Simulation summary

* Ir₅V₂Ti (Ibam): DFT (PBE) largest single-site spin moment (m_max) 0.000 μB
* TiHfC₂ (P4/mmm): revTPSS mean density of states in a window of roughly ±0.2 eV centred on E_F 0.146 states/eV per atom
* Ti₂CoCs₂O₆ (C222₁): PBE+U unit cell dimension a 7.199 Å, cell length b 10.13 Å, lattice constant c 11.78 Å
* Cd₃PbSe₂Te₂ (Cm): MACE-MPA-0 (machine-learned potential) (remark: without LO-TO splitting) maximum zone-center phonon frequency (no LO-TO splitting) 157 cm-1
* normal spinel manganese gallate: DFT (PBEsol) (remark: not the ground state) formation enthalpy -1.81 eV/atom
* SnSi2Ge3 (Cc): r2SCAN meta-GGA harmonic mean of the directional hole effective masses 0.128 mₑ, total-energy difference E − E(ordered Imm2) -2.980 meV atom⁻¹
* cubic perovskite lead titanate: DFT (PBEsol) (remark: without LO-TO splitting) maximum zone-center phonon frequency (no LO-TO splitting) 487 cm-1; vs lab value: PbTiO3 (tetragonal perovskite, P4mm): highest zone-centre phonon = 626.8 cm⁻¹ (ceramic, 300 K, unpolarised Raman)
* ZnNb (P4/mmm): DFT (PBEsol) density ρ 8.495 g/cm^3, mean nearest-neighbor separation 2.793 Å, unit cell dimension a 2.804 Å, lattice constant c 3.935 Å, average distance from the Zn site to its 12 nearest neighbors 2.797 Å